Zr<sub>2</sub>TiPb<sub>2</sub>C<sub>2</sub> (zirconium titanium lead carbide) (space group R-3m) by r2SCAN meta-GGA -> formation energy -0.62 eV per atom
BaAu2O4 (space group Pnma) by r2SCAN meta-GGA -> volume per atom 17.9 A^3/atom [expt.: BaAu2O4 (I41/a): volume 15.14 Å³/atom (diffraction)]
Hf-Fe-Co compound HfFeCo<sub>2</sub> (space group P4/mmm) by r2SCAN meta-GGA -> volume per atom 13.7 A^3/atom
Cs<sub>2</sub>RbMg<sub>2</sub>Cl<sub>7</sub> (cesium rubidium magnesium chloride) (space group I4/mmm) by r2SCAN+rVV10 -> modulus of rigidity (G) 10 GPa, Young's modulus (Y) 28 GPa
Al<sub>2</sub>Li<sub>2</sub>O<sub>12</sub>Si<sub>3</sub>Ti (space group P2<sub>1</sub>) by r2SCAN meta-GGA -> formation energy -3.04 eV per atom
InTa<sub>2</sub>WSe<sub>6</sub> (indium tantalum tungsten selenide) (space group P-6) by the RPA on formation and cohesion (on r2SCAN's orbitals) -> ΔE<sub>f</sub>^RPA -0.76 eV per atom, RPA atomization energy per atom 4.89 eV per atom
B<sub>3</sub>Be<sub>12</sub>C<sub>9</sub>GeN<sub>3</sub>Si<sub>8</sub> (space group P6<sub>3</sub>cm) by HSE06 hybrid DFT -> theoretical minimum direct band gap 2.59 eV
CoTa2F12·2H2O (space group P-1) by r2SCAN+U+rVV10 -> modulus of rigidity (G) 11 GPa, Young's modulus (Y) 27 GPa
AgCa<sub>2</sub>IO<sub>6</sub> (space group Pnnm) by HSE06 hybrid DFT -> total magnetic moment per atom 0.00 μB/atom
K2La2Ti3O10 (space group I4/mmm) by r2SCAN+U+rVV10 -> volume per atom 13.1 A^3/atom
Nb2N3 (space group Pnma), (013) surface by DFT-LDA -> vacuum work function 4.72 eV
NaTeOF5 (space group P1) by r2SCAN+rVV10 -> self-trapping energy E<sub>ST</sub> of a hole 1.43 eV, hole polaron level above the VBM 2.91 eV